First-principles data

PbCdTe2 in R-3m by SevenNet-0 (machine-learned potential) => arithmetic mean of the Voigt and Reuss shear moduli 12.49 GPa, Young's modulus (Voigt–Reuss–Hill average) 33.90 GPa, single-crystal elastic constant C11 54.01 GPa, single-crystal elastic constant C12 33.49 GPa, single-crystal elastic constant C13 31.36 GPa, single-crystal elastic constant C33 55.71 GPa
ordered LaAl0.5Ga0.5O3 in R-3 by PBE => arithmetic mean of the Voigt and Reuss shear moduli 78.38 GPa, Young's modulus (Voigt–Reuss–Hill average) 203.9 GPa, highest Gamma-point phonon wavenumber of the calculated cell 695.5 cm^-1, mixing enthalpy with respect to R-3c LaGaO3 and R-3c LaAlO3 4.178 meV/atom
CuAu-ordered In0.5Ga0.5Sb in P-4m2 by PET-OMat-S (machine-learned potential) => arithmetic mean of the Voigt and Reuss shear moduli 21.17 GPa, Young's modulus (Voigt–Reuss–Hill average) 53.72 GPa, mixing enthalpy with respect to F-43m InSb and F-43m GaSb 14.48 meV/atom, Voigt-Reuss-Hill Poisson ratio ν_VRH 0.269, polycrystalline longitudinal sound velocity 3.538 km s⁻¹, speed of sound (shear waves, polycrystal) 1.990 km s⁻¹
ordered Ta0.5Nb0.5Ti3Si4 in Fmmm by PET-OMat-S (machine-learned potential) => arithmetic mean of the Voigt and Reuss shear moduli 52.54 GPa, Young's modulus (Voigt–Reuss–Hill average) 140.0 GPa, highest Gamma-point phonon wavenumber of the calculated cell 380.9 cm^-1, mixing enthalpy with respect to Pmmm NbTi3Si4 and Pmmm TaTi3Si4 0.302 meV/atom
ordered In0.5Ga0.5Se in R3m by LDA => arithmetic mean of the Voigt and Reuss shear moduli 17.84 GPa, Young's modulus (Voigt–Reuss–Hill average) 44.80 GPa, single-crystal elastic constant C11 84.72 GPa, single-crystal elastic constant C12 24.79 GPa, single-crystal elastic constant C13 13.59 GPa
SnGe2SSe2 in P3m1 by PBEsol => arithmetic mean of the Voigt and Reuss shear moduli 31.85 GPa, Young's modulus (Voigt–Reuss–Hill average) 78.61 GPa, single-crystal elastic constant C11 109.3 GPa, single-crystal elastic constant C12 24.86 GPa, single-crystal elastic constant C13 32.97 GPa, single-crystal elastic constant C33 58.26 GPa
Co2Cu in I4/mmm by MEAM (force field) => arithmetic mean of the Voigt and Reuss shear moduli 74.75 GPa, Young's modulus (Voigt–Reuss–Hill average) 197.0 GPa, single-crystal elastic constant C11 288.9 GPa, single-crystal elastic constant C12 101.6 GPa, single-crystal elastic constant C13 144.2 GPa, single-crystal elastic constant C33 263.2 GPa
InGaAl4N6 in Cm by MACE-MPA-0 (machine-learned potential) => arithmetic mean of the Voigt and Reuss shear moduli 98.76 GPa, Young's modulus (Voigt–Reuss–Hill average) 249.1 GPa, highest Gamma-point phonon wavenumber of the calculated cell 772.8 cm^-1, mixing enthalpy with respect to Cm GaAl2N3 and Cm InAl2N3 13.10 meV/atom
ordered Ga0.5Al0.5As0.5Sb0.5 in R3m by PET-OMat-S (machine-learned potential) => arithmetic mean of the Voigt and Reuss shear moduli 32.47 GPa, Young's modulus (Voigt–Reuss–Hill average) 81.39 GPa, single-crystal elastic constant C11 105.6 GPa, single-crystal elastic constant C12 33.52 GPa, single-crystal elastic constant C13 26.66 GPa, single-crystal elastic constant C33 110.0 GPa
TiTaNbC3 in I4mm by MACE-MPA-0 (machine-learned potential) => arithmetic mean of the Voigt and Reuss shear moduli 208.3 GPa, Young's modulus (Voigt–Reuss–Hill average) 514.4 GPa, single-crystal elastic constant C11 591.6 GPa, single-crystal elastic constant C12 235.4 GPa, single-crystal elastic constant C13 146.3 GPa, single-crystal elastic constant C33 668.3 GPa
ordered Sb2Se1.5TeS0.5 in Pm by PBE+D3(BJ) => arithmetic mean of the Voigt and Reuss shear moduli 23.69 GPa, Young's modulus (Voigt–Reuss–Hill average) 58.55 GPa, highest Gamma-point phonon wavenumber of the calculated cell 224.9 cm^-1, mixing enthalpy with respect to P2/m Sb4Se3Te3 and P2/m Sb4Se3S3 16.09 meV/atom, Voigt-Reuss-Hill Poisson ratio ν_VRH 0.236
Ge3CSi6 in Cm by SevenNet-0 (machine-learned potential) => arithmetic mean of the Voigt and Reuss shear moduli 35.73 GPa, Young's modulus (Voigt–Reuss–Hill average) 92.84 GPa, highest Gamma-point phonon wavenumber of the calculated cell 616.9 cm^-1
cubic rubidium hexaiodoplatinate(IV) by BLYP => arithmetic mean of the Voigt and Reuss shear moduli 5.10 GPa, Young's modulus (Voigt–Reuss–Hill average) 13.55 GPa, single-crystal elastic constant C11 17.84 GPa, single-crystal elastic constant C12 10.82 GPa, single-crystal elastic constant C44 6.55 GPa, Voigt-Reuss-Hill Poisson ratio ν_VRH 0.328
ordered HfSe1.5S0.5 in P-3m1 by PBE+D3(BJ) => arithmetic mean of the Voigt and Reuss shear moduli 27.08 GPa, Young's modulus (Voigt–Reuss–Hill average) 65.35 GPa, single-crystal elastic constant C11 126.2 GPa, single-crystal elastic constant C12 24.19 GPa, single-crystal elastic constant C13 8.50 GPa, single-crystal elastic constant C33 45.00 GPa
NaCl-type tin monotelluride by PBE => arithmetic mean of the Voigt and Reuss shear moduli 27.55 GPa, Young's modulus (Voigt–Reuss–Hill average) 67.57 GPa, single-crystal elastic constant C11 116.0 GPa, single-crystal elastic constant C12 3.73 GPa, single-crystal elastic constant C44 16.35 GPa, Voigt-Reuss-Hill Poisson ratio ν_VRH 0.226 [observed: shear modulus = 19.7 GPa (ultrasonic pulse echo), Young's modulus = 51.2 GPa (ultrasonic pulse echo), C11 = 109.3 GPa (298 K), C12 = 7.5 GPa (298 K), C44 = 11.72 GPa (298 K), Poisson's ratio = 0.3 (ultrasonic pulse echo)]
HfTa4C5 (tetratantalum hafnium pentacarbide) in C2/m by PET-MAD-S 1.6 (machine-learned potential) => arithmetic mean of the Voigt and Reuss shear moduli 144.5 GPa, Young's modulus (Voigt–Reuss–Hill average) 363.1 GPa, Voigt-Reuss-Hill Poisson ratio ν_VRH 0.257, polycrystalline longitudinal sound velocity 5.594 km s⁻¹, speed of sound (shear waves, polycrystal) 3.200 km s⁻¹, Debye temperature from elastic wave velocities 471.4 K [observed: HfTa4C5 (Fm-3m): Young's modulus = 459 GPa (ceramic, hot-pressed, 6.6% porosity)]
ordered Sc0.5In0.5N in P4/mmm by SevenNet-0 (machine-learned potential) => arithmetic mean of the Voigt and Reuss shear moduli 91.71 GPa, Young's modulus (Voigt–Reuss–Hill average) 236.1 GPa, single-crystal elastic constant C11 314.2 GPa, single-crystal elastic constant C12 94.51 GPa, single-crystal elastic constant C13 136.7 GPa, single-crystal elastic constant C33 299.1 GPa
MnFe2Pt2Ni7 in Pmm2 by MACE-MPA-0 (machine-learned potential) => arithmetic mean of the Voigt and Reuss shear moduli 100.4 GPa, Young's modulus (Voigt–Reuss–Hill average) 259.2 GPa, Voigt-Reuss-Hill Poisson ratio ν_VRH 0.291
Na2CdSnSe4 in C2/m by PBEsol => arithmetic mean of the Voigt and Reuss shear moduli 22.43 GPa, Young's modulus (Voigt–Reuss–Hill average) 56.67 GPa
NaLiTaNbO6 in R3 by SevenNet-0 (machine-learned potential) => arithmetic mean of the Voigt and Reuss shear moduli 49.65 GPa, Young's modulus (Voigt–Reuss–Hill average) 126.3 GPa, single-crystal elastic constant C11 163.5 GPa, single-crystal elastic constant C12 45.95 GPa, single-crystal elastic constant C13 56.68 GPa, single-crystal elastic constant C33 186.3 GPa
ordered Ge1.5Sn1.5N4 in C2 by PET-MAD-S 1.6 (machine-learned potential) => arithmetic mean of the Voigt and Reuss shear moduli 69.26 GPa, Young's modulus (Voigt–Reuss–Hill average) 178.6 GPa, highest Gamma-point phonon wavenumber of the calculated cell 819.5 cm^-1, Voigt-Reuss-Hill Poisson ratio ν_VRH 0.289, empirical-model Hv 10.46 GPa, polycrystalline longitudinal sound velocity 6.123 km s⁻¹
Ga2InAlO6 in Cm by MACE-MPA-0 (machine-learned potential) => arithmetic mean of the Voigt and Reuss shear moduli 64.21 GPa, Young's modulus (Voigt–Reuss–Hill average) 167.3 GPa, highest Gamma-point phonon wavenumber of the calculated cell 739.7 cm^-1, Voigt-Reuss-Hill Poisson ratio ν_VRH 0.302, polycrystalline longitudinal sound velocity 6.478 km s⁻¹, speed of sound (shear waves, polycrystal) 3.447 km s⁻¹
ordered Cd0.25Hg0.75S in P-43m by Stillinger-Weber (force field) => arithmetic mean of the Voigt and Reuss shear moduli 28.14 GPa, Young's modulus (Voigt–Reuss–Hill average) 73.99 GPa, mixing enthalpy with respect to F-43m HgS and F-43m CdS 0.033 meV/atom, Voigt-Reuss-Hill Poisson ratio ν_VRH 0.315, polycrystalline longitudinal sound velocity 3.862 km s⁻¹, speed of sound (shear waves, polycrystal) 2.008 km s⁻¹
GaAlNAs in Pm by PET-OMat-S (machine-learned potential) => arithmetic mean of the Voigt and Reuss shear moduli 58.95 GPa, Young's modulus (Voigt–Reuss–Hill average) 147.7 GPa, Voigt-Reuss-Hill Poisson ratio ν_VRH 0.253, empirical-model Hv 8.902 GPa
CoNiCu2 in Pmmm by MACE-MPA-0 (machine-learned potential) => arithmetic mean of the Voigt and Reuss shear moduli 68.28 GPa, Young's modulus (Voigt–Reuss–Hill average) 178.9 GPa, Voigt-Reuss-Hill Poisson ratio ν_VRH 0.310, polycrystalline longitudinal sound velocity 5.292 km s⁻¹, speed of sound (shear waves, polycrystal) 2.778 km s⁻¹, Debye temperature from elastic wave velocities 410.0 K
ordered Sn0.5Si1.5GeC in Pm by PET-MAD-S 1.6 (machine-learned potential) => arithmetic mean of the Voigt and Reuss shear moduli 63.60 GPa, Young's modulus (Voigt–Reuss–Hill average) 160.1 GPa, Voigt-Reuss-Hill Poisson ratio ν_VRH 0.259, empirical-model Hv 9.603 GPa, polycrystalline longitudinal sound velocity 6.436 km s⁻¹, speed of sound (shear waves, polycrystal) 3.673 km s⁻¹
YLuSi2O7 in C2 by SevenNet-l3i5 (machine-learned potential) => arithmetic mean of the Voigt and Reuss shear moduli 62.15 GPa, Young's modulus (Voigt–Reuss–Hill average) 163.1 GPa, highest Gamma-point phonon wavenumber of the calculated cell 1045 cm^-1, Voigt-Reuss-Hill Poisson ratio ν_VRH 0.312, polycrystalline longitudinal sound velocity 6.745 km s⁻¹, speed of sound (shear waves, polycrystal) 3.525 km s⁻¹
Li2ZnCdAs2 in P-4m2 by PBE => arithmetic mean of the Voigt and Reuss shear moduli 34.00 GPa, Young's modulus (Voigt–Reuss–Hill average) 83.43 GPa, mixing enthalpy with respect to F-43m LiCdAs and F-43m LiZnAs 7.246 meV/atom, Voigt-Reuss-Hill Poisson ratio ν_VRH 0.227, polycrystalline longitudinal sound velocity 4.445 km s⁻¹, speed of sound (shear waves, polycrystal) 2.641 km s⁻¹
3R-MoS2 in R3m by PBE+D3(BJ) => arithmetic mean of the Voigt and Reuss shear moduli 46.22 GPa, Young's modulus (Voigt–Reuss–Hill average) 111.4 GPa, single-crystal elastic constant C11 234.3 GPa, single-crystal elastic constant C12 57.28 GPa, single-crystal elastic constant C13 15.52 GPa, single-crystal elastic constant C33 58.17 GPa [observed: C33 = 48.3 GPa (extrapolated to the bulk, at room temperature, by Raman spectroscopy of interlayer modes, on thin flakes of 2 to 13 layers); MoS2 (phase not stated): Young's modulus = 270 GPa (2D material)]
TaNb3N4 in P-6m2 by SevenNet-0 (machine-learned potential) => arithmetic mean of the Voigt and Reuss shear moduli 88.20 GPa, Young's modulus (Voigt–Reuss–Hill average) 241.6 GPa, single-crystal elastic constant C11 373.3 GPa, single-crystal elastic constant C12 264.7 GPa, single-crystal elastic constant C13 261.1 GPa, single-crystal elastic constant C33 482.4 GPa
ordered Cd0.5Hg0.5S0.5Te0.5 in Cm by Stillinger-Weber (force field) => arithmetic mean of the Voigt and Reuss shear moduli 20.70 GPa, Young's modulus (Voigt–Reuss–Hill average) 54.71 GPa, Voigt-Reuss-Hill Poisson ratio ν_VRH 0.322, polycrystalline longitudinal sound velocity 3.417 km s⁻¹, speed of sound (shear waves, polycrystal) 1.753 km s⁻¹, Debye temperature from elastic wave velocities 190.0 K
MnVInB2 in C2/m by SevenNet-0 (machine-learned potential) (remark: doubtful: it relaxed to a cell whose proportions differ from the given one's by over 8%) => arithmetic mean of the Voigt and Reuss shear moduli 28.19 GPa, Young's modulus (Voigt–Reuss–Hill average) 78.64 GPa, highest Gamma-point phonon wavenumber of the calculated cell 798.0 cm^-1, mixing enthalpy with respect to Cmmm Mn2InB2 and Cmmm V2InB2 0.468 meV/atom